1. L10 FePt [P4/mmm]: RPBE lattice parameter along the a axis 2.754 angstrom, c 3.792 angstrom [expt.: a = 2.724, c = 3.72 Å (diffraction)]
2. C15 NbCr2 [Fd-3m]: r2SCAN-L lattice parameter along the a axis 6.932 angstrom [expt.: a = 6.974 Å (diffraction)]
3. monoclinic As1 Na1 S2 [P2<sub>1</sub>/c, No. 14]: vdW-DF3-opt2 lattice parameter along the a axis 5.768 angstrom, unit-cell parameter b 11.372 angstrom, c 5.557 angstrom, unit-cell angle β 90.69 °
4. chalcopyrite CuGaS<sub>2</sub>: DFT (PBE) lattice parameter along the a axis 5.374 angstrom, c 10.641 angstrom [expt.: a = 5.35, c = 10.46 Å (chalcopyrite, 298 K)]
5. perovskite BaZrS3 [Pnma]: r2SCAN+D3 lattice parameter along the a axis 7.095 angstrom, unit-cell parameter b 9.984 angstrom, c 7.004 angstrom [expt.: a = 7.053, b = 9.973 Å (orthorhombic distorted perovskite (GdFeO3 type), powder, Pnma setting, X-ray diffraction, on the paper's own axes)]
6. orthorhombic LiCuVO<sub>4</sub>: r2SCANh lattice parameter along the a axis 5.618 angstrom, unit-cell parameter b 5.734 angstrom, c 8.753 angstrom [expt.: a = 5.645, b = 5.8, c = 8.747 Å (X-ray diffraction, on the paper's own axes)]
7. orthorhombic ZnSb [Pbca, No. 61]: PBE0 lattice parameter along the a axis 6.209 angstrom, unit-cell parameter b 7.772 angstrom, c 8.162 angstrom [expt.: a = 6.218, b = 7.741, c = 8.115 Å (diffraction, on the paper's own axes)]
8. LiCrGe2O6 [P21/c]: DFT (PBE) lattice parameter along the a axis 9.673 angstrom, unit-cell parameter b 8.808 angstrom, c 5.402 angstrom, unit-cell angle β 102.95 ° [expt.: a = 9.792, b = 8.715, c = 5.335 Å (monoclinic pyroxene, low-temperature, 2 K, neutron powder diffraction, on the paper's own axes)]
9. trigonal Cs1 O12 Se2 Ta3 [P-3m1, No. 164]: DFT (LDA) lattice parameter along the a axis 5.505 angstrom, c 10.253 angstrom [expt.: a = 5.515, c = 10.571 Å (293 K, diffraction)]
10. orthorhombic Ge1 Ir1 [Pnma, No. 62]: PBE+D3 lattice parameter along the a axis 5.585 angstrom, unit-cell parameter b 3.537 angstrom, c 6.282 angstrom [expt.: a = 5.611, b = 3.49, c = 6.281 Å (diffraction, on the paper's own axes)]
11. tetragonal FeTe: AM05 lattice parameter along the a axis 3.691 angstrom, c 6.408 angstrom [expt.: a = 3.81, c = 6.276 Å (powder X-ray diffraction)]
12. triclinic CuSO<sub>4</sub>·5H<sub>2</sub>O [P-1, No. 2]: hybrid DFT (HSE06) lattice parameter along the a axis 5.961 angstrom, unit-cell parameter b 6.052 angstrom, c 11.062 angstrom, α 77.77 °, unit-cell angle β 82.21 °, unit cell angle ∠(a, b) 73.18 ° [expt.: a = 5.968, b = 6.096, c = 10.637 Å (single crystal, 100 K, single-crystal X-ray diffraction, on the paper's own axes)]
13. cubic CdIn<sub>2</sub>S<sub>4</sub>: DFT (PBEsol) lattice parameter along the a axis 10.850 angstrom [expt.: a = 10.797 Å]
14. monoclinic Al1 O8 Te2 V1 [P2<sub>1</sub>/c, No. 14]: PBE+U lattice parameter along the a axis 8.321 angstrom, unit-cell parameter b 4.896 angstrom, c 17.841 angstrom, unit-cell angle β 112.42 ° [expt.: a = 7.935 Å (298 K, X-ray diffraction, on the paper's own axes)]
15. orthorhombic Au1 Cd1 Cs1 S2 [Cmme, No. 67]: r2SCANh lattice parameter along the a axis 6.671 angstrom, unit-cell parameter b 14.122 angstrom, c 6.105 angstrom [expt.: a = 6.583, b = 14.055, c = 6.037 Å (diffraction, on the paper's own axes)]
16. C14 GdRu<sub>2</sub>: BEEF-vdW lattice parameter along the a axis 5.300 angstrom, c 9.055 angstrom [expt.: a = 5.271, c = 8.904 Å (MgZn2 type)]